Simulation summary

Q: What does DFT-PBE give for orthorhombic GeSi5 [Imm2]?
A: The formation enthalpy is 0.0 eV/atom.

Task: estimate the r2SCAN+D3(BJ) result for monoclinic In2AlGaP3As [Cm] (remark: doubtful: it includes the strain energy of another functional's geometry).
Answer: formation enthalpy -0.5 eV/atom

Q: What does MACE-MPA-0+D3(BJ) (machine-learned potential) give for cubic barium yttrium tantalate [Fm-3m]?
A: The formation enthalpy is -3.4 eV/atom.

Q: What does PET-OMat-S+D3(BJ) (machine-learned potential) give for Sn2GeSe6 [C2/m]?
A: The formation enthalpy is -0.3 eV/atom.

Task: estimate the SevenNet-l3i5+D3(BJ) (machine-learned potential) result for triclinic Al2PO5 [P-1].
Answer: formation enthalpy -2.5 eV/atom

Q: What does PW91 give for orthorhombic HfZrAl6 [Cmcm] (remark: doubtful: it includes the strain energy of another functional's geometry)?
A: The formation enthalpy is -0.4 eV/atom.

Q: What does PET-OMAD-S+D3(BJ) (machine-learned potential) give for monoclinic HfZrSn2S8 [Pm]?
A: The formation enthalpy is -1.1 eV/atom.

In experiments on Ti2N (P42/mnm), the formation enthalpy is -397.4 kJ/mol (handbook value quoted as experimental).
Task: estimate the DFT-PBE result for δ′-dititanium nitride [I4_1/amd] (remark: doubtful: it includes the strain energy of another functional's geometry).
Answer: formation enthalpy -1.3 eV/atom

Q: What does PBE+D3(BJ) give for rhombohedral BiSb3Se6 [R3m]?
A: The formation enthalpy is -0.3 eV/atom.

Experimentally, MoAlB (Cmcm) has a formation enthalpy of -132 kJ/mol (layered orthorhombic MoAlB, ceramic, 298 K, thermal analysis and calorimetry with literature data for MoB and Al).
Q: What does vdW-DF give for MoAlB MAB phase [Cmcm] (remark: doubtful: it includes the strain energy of another functional's geometry)?
A: The formation enthalpy is -0.4 eV/atom.

Q: What does r2SCAN+rVV10 give for monoclinic TaWMo2S5Se3 [Pm] (remark: doubtful: it includes the strain energy of another functional's geometry)?
A: The formation enthalpy is -0.9 eV/atom.

Q: What does PBE+D3(BJ) give for orthorhombic Ge2N2O [Imm2] (remark: doubtful: it includes the strain energy of another functional's geometry)?
A: The formation enthalpy is -0.5 eV/atom.